When Ba2SrPbSe4 (space group P2/m, No. 10) (ε_biax = +0.75% in the (001) plane) is calculated with r2SCAN, the average volume per atom is 33.6 A^3/atom. When MnGaSi (space group I4/mmm, No. 139) is calculated with HSE06, the formation energy from the elements is 0.28 eV atom⁻¹. When gahnite (zinc aluminate) (uniaxial [111] strain of -0.75%) is calculated with PBEsol, the average volume per atom is 9.4 A^3/atom. When unstrained ZnAl2O4 (Fd-3m) is measured, the volume is 9.46 Å³/atom (diffraction). We ran SCAN on KInS2 (space group R3m) (remark: doubtful) and found that its directionally averaged hole effective mass (harmonic mean) is 0.834 m_e.